NaAl(CO3)(OH)2 (Imma): theory against experiment

Formation energy
- calculated, r2SCAN+rVV10: -2.004 eV/atom
- calculated, MACE-MPA-0 (machine-learned potential): -2.008 eV/atom
- calculated, DFT-LDA: -2.173 eV/atom
- calculated, HSE06 hybrid DFT: -1.909 eV/atom
- calculated, PBE+D3(BJ): -1.853 eV/atom
- calculated, the RPA on formation and cohesion (on r2SCAN's orbitals): -2 eV/atom
- calculated, r2SCAN meta-GGA: -1.97 eV/atom
- experiment: -1963 kJ/mol, or -2.035 eV/atom (formation enthalpy, powder, 298 K, HCl solution calorimetry)
- experiment: -1964 kJ/mol, or -2.0355 eV/atom (formation enthalpy, dawsonite, 298.15 K)

Volume
- calculated, DFT (PBEsol): 9.681 Å³/atom
- calculated, r2SCAN+rVV10: 9.59 Å³/atom
- calculated, PBE+D3(BJ): 9.903 Å³/atom
- calculated, PET-OMat-S (machine-learned potential): 10.12 Å³/atom
- calculated, r2SCAN meta-GGA: 9.74 Å³/atom
- calculated, DFT-LDA: 9.259 Å³/atom
- calculated, the RPA on the volume (on PBEsol's orbitals): 9.94 Å³/atom
- calculated, AFQMC on the volume (with the RPA's size correction): 9.79 Å³/atom
- calculated, MACE-MPA-0 (machine-learned potential): 10.18 Å³/atom
- calculated, HSE06 hybrid DFT: 9.84 Å³/atom
- experiment: 9.84 Å³/atom (diffraction)

Density
- calculated, HSE06 hybrid DFT: 2.43 g/cm³
- calculated, DFT-LDA: 2.582 g/cm³
- calculated, r2SCAN+rVV10: 2.49 g/cm³
- calculated, DFT (PBEsol): 2.47 g/cm³
- calculated, r2SCAN meta-GGA: 2.45 g/cm³
- experiment: 2.4 g/cm³ (printed as relative density)
- experiment: 2.44 g/cm³ (dawsonite, specific gravity)

Highest zone-center phonon (calculated without LO-TO splitting)
- calculated, r2SCAN meta-GGA: 3431 cm⁻¹
- experiment: 3280 cm⁻¹ (powder, infrared absorption)